Crystal & Symmetry & System & Functional & Remark & Result & observed \\
\hline
SnPt2S6 & P-31m, no. 162 & (0001)-plane biaxial strain: +2% & PBE+D3(BJ) & - & calculated E_g^dir 0.742 eV & - \\
moissanite-6H (SiC) & - & (0001)-plane biaxial strain: +2% & GFN1-xTB (tight binding) & - & calculated electronic band gap 2.2 eV & unstrained SiC (α (mainly 6H), P63mc): band gap 2.86 eV (298 K) \\
Pb2TiNbO6 & P4/mmm & - & DFT (PBEsol) & - & density of states within about 0.2 eV of the Fermi energy 0.243 states/eV per atom & - \\
Ni & Fm-3m, no. 225 & - & DFT (PBEsol) & - & density of states within about 0.2 eV of the Fermi energy 1.608 states/eV per atom; mean Fermi velocity ⟨v_F⟩ 2.961 10⁵ m/s; spin polarisation near the Fermi level -79.13 %; Hill shear modulus 110.1 GPa; E_Hill 285.8 GPa; second-order elastic constant C11 325.8 GPa & shear modulus 85.8 GPa, Young's modulus 210 GPa (approximate), C11 250 GPa (298 K) \\
cubic Laves phase YAl2 & - & (001) in-plane biaxial strain of +1%, no out-of-plane cell relaxation & PET-MAD-S 1.6 (machine-learned potential) & - & lowest zone-center optical phonon frequency (negative if imaginary) 139.8 cm^-1 & - \\
AlInN2 & P-4m2, no. 115 & - & PW91 & - & mean atomic volume 13 Å³ per atom & - \\
C15 CaAl2 & Fd-3m, no. 227 & - & PBEsol+D3(BJ) & - & density of states within about 0.2 eV of the Fermi energy 0.458 states/eV per atom; Hill shear modulus 50.37 GPa; E_Hill 120.1 GPa; second-order elastic constant C11 130.8 GPa; second-order elastic constant C12 32.01 GPa; second-order elastic constant C44 51.04 GPa & Young's modulus 85.5 GPa (nanoindentation), C11 97 GPa \\
TlBiS2 & R-3m, no. 166 & pressure: 1 GPa & DFT (r2SCAN) & - & cell parameter a 4.096 Å; unit-cell parameter c 22.08 Å; density 7.414 g/cc; average nearest-neighbour interatomic distance 2.920 Å; shortest bond length from S to its first coordination sphere 2.836 Å; distance from sulfur to the furthest atom in its first coordination sphere 3.172 Å & TlBiS2 (rhombohedral, R-3m) at ambient pressure: a = 4.15 Å \\
β-Si3N4 & - & input structure in space group P63/m & DFT (PBE) & without LO-TO splitting & highest optical phonon frequency at Γ 1028 cm^-1 & highest zone-centre phonon 1047 cm⁻¹ (Raman) \\
Zn3In2O6 & P3m1 & - & SevenNet-l3i5+D3(BJ) (machine-learned potential) & - & mean atomic volume 13 Å³ per atom & - \\
PdPt3Si4 & Amm2, no. 38 & uniaxial [010] strain of +2%, laterally clamped & DFT (PBEsol) & doubtful & density of states within about 0.2 eV of the Fermi energy 0.144 states/eV per atom & - \\
WMoP2I2 & Pmc21 & at 2 GPa & r²SCAN+rVV10 & - & density of states within about 0.4 eV of the Fermi energy 0.546 states/eV per atom & - \\
CaTi2O5 & Pmmn, no. 59 & pressure: 10 GPa & DFT (PBE) & - & average electron effective mass 0.98 m_0 & - \\
ScInAl2O6 & R3, no. 146 & (10-10)-plane biaxial strain: -2% & SevenNet-0 (machine-learned potential) & - & strain-induced change in total energy 7.501 meV per atom; mean in-plane stress (negative in compression) -5.933 GPa & - \\
MoTi2Al & Fm-3m, no. 225 & - & DFT-LDA & - & second-order elastic constant C44 48.37 GPa; ν_H 0.376; longitudinal acoustic velocity (polycrystalline average) 6.191 km s⁻¹; transverse sound velocity v_t of the polycrystalline aggregate 2.763 km s⁻¹; elastic-constant Debye temperature T_D 375.2 K & - \\
Li4GeCO6 & C2, no. 5 & - & mBJ & - & calculated electronic band gap 6.7 eV & - \\
Sn4Ge3Si5 & Cm & +2% biaxial strain in the (100) plane & DFT (PBEsol) & - & mean atomic volume 27 Å³ per atom & - \\
YB3O6 & Ibam, no. 72 & (100)-plane biaxial strain: -1.2% & DFT (r2SCAN) & - & cell parameter a 6.113 Å; unit cell dimension b 8.227 Å; unit-cell parameter c 7.666 Å; density 3.744 g/cc; average nearest-neighbour interatomic distance 1.465 Å; shortest bond length from B to its first coordination sphere 1.330 Å & - \\
KAuMnS2 & I-4m2, no. 119 & - & PW91 & not the ground state & average electron effective mass 0.17 m_0 & - \\
MnInO3 & R3, no. 146 & pressure: 4 GPa & SevenNet-l3i5 (machine-learned potential) & - & mean atomic volume 12 Å³ per atom & - \\
KBiHf2O6 & Pmm2, no. 25 & under uniaxial strain of +3% in the [010] direction & DFT (r2SCAN) & - & distance from hafnium to the furthest atom in its first coordination sphere 2.247 Å; ⟨ε_⊥⟩ -0.762 % & - \\
HfZr2V2N5 & R-3m, no. 166 & - & vdW-DF-cx & - & mean atomic volume 11 Å³ per atom & - \\
HfTaSi2 & Pmm2, no. 25 & pressure: 2.5 GPa & MACE-MPA-0 (machine-learned potential) & - & mean atomic volume 16 Å³ per atom & - \\
CoAuAg2 & Pmm2, no. 25 & - & PET-OMat-S (machine-learned potential) & - & bulk modulus B_0 112 GPa & - \\
FePtPd3Ni3 & P-4m2, no. 115 & under +0.75% shear between [001] and [100] & DFT (PBE) & - & density of states within about 0.2 eV of the Fermi energy 1.257 states/eV per atom; spin polarisation near the Fermi level -68.13 %; maximum spin magnetic moment on a single atom 3.149 μ_B; strain-induced change in total energy 0.203 meV per atom; shear stress component 0.643 GPa & - \\
CaTaFe4 & F-43m, no. 216 & (001)-plane biaxial strain: +3% & MACE-MPA-0 (machine-learned potential) & - & strain-induced change in total energy 11.56 meV per atom; mean in-plane stress (negative in compression) 4.020 GPa & - \\
scotlandite (PbSO3) & - & - & DFT (PBEsol) & - & calculated electronic band gap 3.3 eV & - \\
HgCdSe2 & P3m1, no. 156 & - & Stillinger-Weber (force field) & - & mean atomic volume 28 Å³ per atom & - \\
InGa2AlP4 & P-4m2 & +4.5% uniaxial strain along [001], other dimensions held & DFT (PBEsol) & - & average nearest-neighbour interatomic distance 2.423 Å; shortest bond length from Ga to its first coordination sphere 2.400 Å; distance from gallium to the furthest atom in its first coordination sphere 2.412 Å & - \\
MoReS4 & P-6m2, no. 187 & - & rev-vdW-DF2 & - & mean atomic volume 18 Å³ per atom & - \\
Ga2PAs & P3m1, no. 156 & - & GLLB-SC & - & m_h* (harmonic average over directions) 0.192 m_0 & - \\
GaAl2As3 & P3m1, no. 156 & - & GFN1-xTB (tight binding) & - & lowest zone-center optical phonon frequency (negative if imaginary) 43.22 cm^-1 & - \\